With HSE06+D3, we obtain for seleninyl fluoride (P2_1/m, No. 11) (at 2 GPa) an a-axis length of 3.971 Å, a unit-cell edge length b of 7.111 Å, a lattice parameter c of 4.449 Å, a theoretical density of 3.740 g/cm^3, a mean nearest-neighbour distance of 1.668 Å and a shortest bond length from F to its first coordination sphere of 1.756 Å. Calculations on Ca2MgCrO6 (I4/m) with r²SCAN yield an E_f of -2.6 eV per atom. With LDA, we obtain for Ca2HgSSe2 (Cmc2_1, No. 36) a calculated bandgap energy of 1.3 eV. Calculations on Ca2PdO4 (Cmmm, No. 65) with LDA yield an effective mass of electrons of 1.23 m0. With r²SCAN, we obtain for Ta2HfSi6 (C222, No. 21) an atomic volume of 15 A^3/atom. With PBEsol, we obtain for V2B3 (Cmcm, No. 63) (uniaxially strained by +3% along [100], zero transverse strain) a lowest ω_opt(Γ) (< 0 if imaginary) of 183.9 cm⁻¹. With r²SCAN, we obtain for Cd3HgZn2S6 (P3m1, No. 156) (remark: without LO-TO splitting) an ω_max(Γ) of 330 cm⁻¹. Calculations on CaMg2Sb2 (P-3m1) (at 4 GPa) with PET-OMAD-S (machine-learned potential) yield a second-order elastic constant C44 of 37.12 GPa, a ν_VRH of 0.271, an aggregate compressional wave velocity VP of 4.774 km s⁻¹, an aggregate shear-wave velocity VS of 2.674 km s⁻¹ and a θD from elastic constants of 301.2 K. In the lab, CaMg2Sb2 (P-3m1) at ambient pressure shows a longitudinal speed of sound of 4.33 km/s (polycrystal) and a transverse speed of sound of 2.716 km/s (polycrystal).